[PBEsol] tetragonal NiSn3P4 (space group I-42m, no. 121): formation energy = -0.11 eV/atom
[PBEsol] spinel cobalt chromite (space group Fd-3m, no. 227): formation energy = -1.61 eV/atom; vs expt.: formation enthalpy -1430 kJ/mol (298 K, thermochemical tables)
[SevenNet-l3i5 (machine-learned potential)] trigonal EuGeSb2 (space group P3m1, no. 156) (remark: doubtful: it relaxed to a cell whose proportions differ from the given one's by over 8%): formation energy = -0.15 eV/atom
[LDA] La3RuAl2O9 (space group Cmmm) (remark: doubtful: it includes the strain energy of another functional's geometry): formation energy = -3.27 eV/atom
[PBEsol] monoclinic Ta2NbWS8 (space group P2/m, no. 10) (remark: doubtful: it includes the strain energy of another functional's geometry): formation energy = -0.84 eV/atom
[PBEsol] Sn2GeAl5 (space group P3m1): formation energy = 0.17 eV/atom
[PBEsol] tetragonal Ti7Cu3Al4 (space group P4mm, no. 99) (remark: doubtful: it includes the strain energy of another functional's geometry): formation energy = -0.27 eV/atom
[MACE-MPA-0 (machine-learned potential)] triclinic HfZr3Se8 (space group P1, no. 1): formation energy = -1.20 eV/atom
[PBEsol] orthorhombic MgAgPO4 (space group Cmcm, no. 63): formation energy = -2.06 eV/atom
[PBEsol] cubic TiNbCo4 (space group F-43m, no. 216): formation energy = -0.28 eV/atom
[PBEsol] orthorhombic In3AlP4 (space group Pmmm, no. 47): formation energy = 0.10 eV/atom
[PET-OMat-S (machine-learned potential)] MnWB2 (space group Amm2): formation energy = -0.42 eV/atom
[PBE] cubic LiGa (space group Fd-3m, no. 227): formation energy = -0.32 eV/atom; vs expt.: formation enthalpy -69 kJ/mol (by direct reaction calorimetry)
[LDA] rhombohedral Ge2BiSbTe5 (space group R3m, no. 160) (remark: doubtful: it includes the strain energy of another functional's geometry): formation energy = -0.10 eV/atom
[MACE-MPA-0 (machine-learned potential)] cubic SiC7 (space group P-43m, no. 215): formation energy = 0.50 eV/atom
[r2SCAN] tetragonal YAlN2 (space group P4/mmm, no. 123): formation energy = -1.19 eV/atom
[MACE-MPA-0 (machine-learned potential)] Sr4BiSb (space group Cmmm): formation energy = -0.80 eV/atom
[PBEsol] tetragonal alumina (space group P-4m2, no. 115): formation energy = -2.42 eV/atom; vs expt.: Al2O3 (rhombohedral, R-3c): formation enthalpy -1675.7 kJ/mol (298 K)
[SevenNet-0 (machine-learned potential)] CuNiAl3 (space group P3m1): formation energy = -0.43 eV/atom
[r2SCAN] cubic NiCu (space group Pm-3m, no. 221) (remark: doubtful: it includes the strain energy of another functional's geometry): formation energy = 0.13 eV/atom
[SevenNet-0 (machine-learned potential)] HfSiO4 (space group Fmmm): formation energy = -3.05 eV/atom; vs expt.: HfSiO4 (I41/amd): formation enthalpy -2050 kJ/mol (powder, 298 K, drop solution calorimetry)
[LDA] cubic CaTi2ZrO6 (space group Fm-3m, no. 225) (remark: doubtful: it includes the strain energy of another functional's geometry): formation energy = -3.09 eV/atom
[PBE+D3(BJ)] rhombohedral InGaSe2 (space group R3m, no. 160): formation energy = -0.50 eV/atom
[PBE] orthorhombic Dy3Ni4P4 (space group Pmmm, no. 47): formation energy = -1.13 eV/atom
[PBE+U] Rb6MnO4 (space group P63mc): formation energy = -1.35 eV/atom
[PBE] monoclinic AuGaS2 (space group C2/m, no. 12): formation energy = -0.16 eV/atom
[PBEsol] trigonal InBSb2 (space group P3m1, no. 156): formation energy = 0.45 eV/atom
[PBE] ScGeSbS4 (space group Cmme): formation energy = -0.71 eV/atom
[LDA] tetragonal LaYAl2O6 (space group P4/mmm, no. 123) (remark: doubtful: it includes the strain energy of another functional's geometry): formation energy = -3.62 eV/atom
[WC] PtCoGe2 (space group Pmc21) (remark: doubtful: it includes the strain energy of another functional's geometry): formation energy = -0.43 eV/atom
[MS2] orthorhombic VHf7Si8 (space group Pmmm, no. 47) (remark: doubtful: it includes the strain energy of another functional's geometry): formation energy = -0.34 eV/atom
[PBEsol] trigonal Cu4Al3GaO8 (space group P-3m1, no. 164): formation energy = -1.93 eV/atom